Li substituting for Mg (site 2 of 2) in Mg4GeSnO8 [P3m1] (1 in 8) was studied in GGA-PBE, where its lattice constant a equals 6.173 Å, its lattice constant c equals 5.182 Å, its mean distance from the doped site to its 6 nearest neighbours equals 2.376 Å and its change in volume per atom equals 2.442 %.
Co$_{2}$NiSi$_{6}$ [P$\bar{3}$m1] was studied in GGA-PBE, where its lattice constant a equals 3.791 Å and its lattice constant c equals 9.350 Å.
Li$_{2}$CuMoWO$_{8}$ [P1] was studied in r2SCAN meta-GGA, where its lattice constant a equals 4.989 Å, its lattice constant b equals 5.466 Å and its lattice constant c equals 5.878 Å.
N substituting for O (site 3 of 5) in Li2H2SeO5 [P21] (5% N) was studied in GGA-PBEsol, where its lattice constant a equals 5.619 Å, its lattice constant b equals 4.968 Å, its lattice constant c equals 8.509 Å, its mean distance from the doped site to its nearest neighbour equals 1.736 Å and its change in volume per atom equals 1.033 %.
Within GGA-PBE, a (010)-oriented film of InGaAlAs$_{3}$ (film thickness ca. 10 Å, Miller indices {100} referred to the underlying tetragonal lattice) is found to have a lattice constant a of 4.160 Å, a lattice constant b of 17.68 Å, a mean distance to the nearest neighbour of 2.511 Å and a height between the outermost atoms of 8.986 Å.
rock-salt YSb [Fm-3m] was studied in GGA-PBEsol, where its lattice constant a equals 6.114 Å. In experiments on YSb (Fm-3m), a = 6.163 Å (rock salt, powder XRD refinement).
An indium dopant on a tin site (next to 1 Au and 5 Cu) in AuCu$_{3}$Sn$_{4}$ [Cmce] (6.25% In doping) was studied in GGA-PBEsol, where its lattice constant a equals 8.320 Å, its lattice constant b equals 14.52 Å, its lattice constant c equals 5.138 Å, its mean distance from the doped site to its 6 nearest neighbours equals 2.746 Å and its change in volume per atom equals -0.319 %.
Ti$_{2}$AlC MAX phase was studied in GGA-PBE, where its lattice constant a equals 3.067 Å and its lattice constant c equals 13.74 Å. As measured, it has a = 3.056, c = 13.623 Å.
Within GGA-PBEsol, NaNO2 [Imm2] is found to have a lattice constant a of 3.547 Å, a lattice constant b of 5.417 Å and a lattice constant c of 5.519 Å. When it is measured, a = 3.518, b = 5.382, c = 5.535 Å (120 K, on the paper's own axes).
WNbSe2Te2 [P3m1] was studied in PBE+D3(BJ), where its lattice constant a equals 3.451 Å and its lattice constant c equals 13.22 Å.
Within GGA-PBE, K$_{5}$Sr$_{2}$As$_{3}$ [Fmmm] is found to have a lattice constant a of 7.734 Å, a lattice constant b of 7.735 Å and a lattice constant c of 24.67 Å.
Within r2SCAN meta-GGA, Zr substituting for Hf (3-fold site) in Hf8C5 [R-3m] (12.5% Zr) is found to have a lattice constant a of 6.561 Å, a lattice constant c of 15.98 Å and a change in volume per atom of 0.698 %.
Within GGA-PBE, a substitutional lithium impurity in Cu [Fm$\bar{3}$m] (sublattice concentration 1/27) is found to have a lattice constant a of 3.634 Å, a mean distance from the doped site to its 12 nearest neighbours of 2.571 Å and a change in volume per atom of 0.053 %.
Within PBE+D3(BJ), a tin dopant on an indium site (site 1 of 2) in In$_{2}$Te$_{5}$ [Cmc2$_{1}$] (25% Sn doping) is found to have a lattice constant a of 4.277 Å, a lattice constant b of 16.38 Å, a lattice constant c of 13.14 Å, a mean distance from the doped site to its 4 nearest neighbours of 3.006 Å and a change in volume per atom of -0.886 %.
Within GGA-PBE, a rhenium dopant on a tantalum site (7-fold site) in ordered Ta$_{1.5}$Nb$_{0.5}$O$_{5}$ [Pmm2] (sublattice concentration 1/6) is found to have a lattice constant a of 3.862 Å, a lattice constant b of 7.478 Å, a lattice constant c of 6.212 Å, a mean distance from the doped site to its 7 nearest neighbours of 2.118 Å and a change in volume per atom of 0.510 %.
A palladium dopant on a platinum site in PtAl$_{2}$ [I4/mmm] ((001)-oriented, in-plane biaxial strain of +1%, 1 of 8 sites doped) was studied in GGA-PBEsol, where its lattice constant a equals 4.211 Å, its lattice constant c equals 5.822 Å, its mean distance from the doped site to its 8 nearest neighbours equals 2.564 Å and its change in volume per atom equals -0.033 %.
Te$_{2}$S [C2] was studied in GGA-PBEsol, where its lattice constant a equals 7.084 Å, its lattice constant b equals 4.228 Å and its lattice constant c equals 5.470 Å.
Ge4SSe3 [Pm] was studied in rev-vdW-DF2, where its lattice constant a equals 4.372 Å, its lattice constant b equals 3.842 Å, its lattice constant c equals 10.93 Å and its β of the conventional cell equals 90.32 °.
A tellurium dopant on a bromine site in SrHBr [P4/nmm] (sublattice concentration 1/16) was studied in r2SCAN meta-GGA, where its lattice constant a equals 4.242 Å, its lattice constant c equals 7.359 Å, its mean distance from the doped site to its 9 nearest neighbours equals 3.281 Å and its change in volume per atom equals 1.242 %.
Within GGA-PBEsol, a zirconium dopant on a hafnium site in ordered Hf$_{0.5}$Ti$_{0.5}$N [P4/mmm] (12.5% Zr doping) is found to have a lattice constant a of 3.097 Å, a lattice constant c of 4.371 Å, a mean distance from the doped site to its 6 nearest neighbours of 2.211 Å and a change in volume per atom of 0.317 %.
Within rVV10, ordered MoSe$_{0.5}$Te$_{1.5}$ [P3m1] is found to have a lattice constant a of 3.536 Å and a lattice constant c of 27.91 Å.
Within r2SCAN meta-GGA, Al substituting for Hg in HgZnSTe [R3m] (1 in 7) is found to have a lattice constant a of 4.274 Å, a lattice constant c of 20.54 Å, a mean distance from the doped site to its 4 nearest neighbours of 2.391 Å and a change in volume per atom of -0.548 %.
Within GGA-PBE, a bismuth dopant on a germanium site in ordered Ge$_{0.125}$Si$_{0.875}$ [Amm2] (sublattice concentration 1/4) is found to have a lattice constant a of 3.920 Å, a lattice constant b of 7.837 Å, a lattice constant c of 11.07 Å, a mean distance from the doped site to its 4 nearest neighbours of 2.657 Å and a change in volume per atom of 1.767 %.
A chlorine dopant on a nitrogen site (next to 6 Mo) in ordered W$_{0.25}$Mo$_{0.75}$N [P$\bar{6}$m2] (sublattice concentration 1/16) was studied in DFT-LDA, where its lattice constant a equals 2.850 Å, its lattice constant c equals 11.41 Å, its mean distance from the doped site to its 6 nearest neighbours equals 2.306 Å and its change in volume per atom equals 2.867 %.
A manganese dopant on a zinc site in ordered Cd$_{0.5}$Zn$_{0.5}$O [Cm] (ε$_{biaxial}$ = +3%, strain plane (10$\bar{1}$0) in the ordered-cell basis, Mn doping level 11.1%) was studied in GGA-PBE, where its lattice constant a equals 5.716 Å, its lattice constant b equals 3.520 Å, its lattice constant c equals 6.118 Å, its mean distance from the doped site to its 4 nearest neighbours equals 2.039 Å and its change in volume per atom equals 0.124 %.
Within GGA-PBE, Mn$_{2}$AlB$_{2}$ MAB phase is found to have a lattice constant a of 2.891 Å, a lattice constant b of 11.08 Å and a lattice constant c of 2.829 Å. In the lab, it shows a = 2.921, b = 11.071, c = 2.897 Å (single crystal, 296 K, single-crystal X-ray diffraction, on the paper's own axes).
Within r2SCAN meta-GGA, a lanthanum dopant on a thorium site in ThSbTe [P4/nmm] (sublattice concentration 1/8) is found to have a lattice constant a of 4.449 Å, a lattice constant c of 9.221 Å, a mean distance from the doped site to its 9 nearest neighbours of 3.339 Å and a change in volume per atom of 0.459 %.
Within GGA-PBE, HfNbW₂C₃ [R3m, no. 160] is found to have a lattice constant a of 3.143 Å and a lattice constant c of 30.29 Å.
Within GGA-PBE, a (10-10) film of AuCuSn2 (about 8 Å thick) is found to have a lattice constant a of 4.316 Å, a lattice constant b of 5.324 Å, a mean distance to the nearest neighbour of 2.678 Å and a height between the outermost atoms of 5.798 Å.
Within GGA-PBEsol, KCu4S3 [P4/mmm] is found to have a lattice constant a of 3.819 Å and a lattice constant c of 9.187 Å. In experiments on KCu4S3 (P4/mmm), a = 3.908, c = 9.28 Å (KCu4S3 type, single crystal, X-ray diffraction).
Within r2SCAN meta-GGA, a gallium dopant on a zinc site in ordered Mg$_{0.5}$Zn$_{0.5}$O [Pmc2$_{1}$] (12.5% Ga doping) is found to have a lattice constant a of 3.273 Å, a lattice constant b of 5.627 Å, a lattice constant c of 5.177 Å, a mean distance from the doped site to its 4 nearest neighbours of 1.883 Å and a change in volume per atom of 0.960 %.
Within GGA-PBE, wurtzite GaAs [P63mc] is found to have a lattice constant a of 4.049 Å, a lattice constant c of 6.672 Å, a density of 5.070 g/cm³, a mean distance to the nearest neighbour of 2.484 Å and a mean distance from Ga to its 4 nearest neighbours of 2.487 Å. Experiment gives it a = 3.989, c = 6.564 Å (powder). Experiment gives GaAs (zincblende, F-43m) a density of 5.32 g/cm³ (300 K).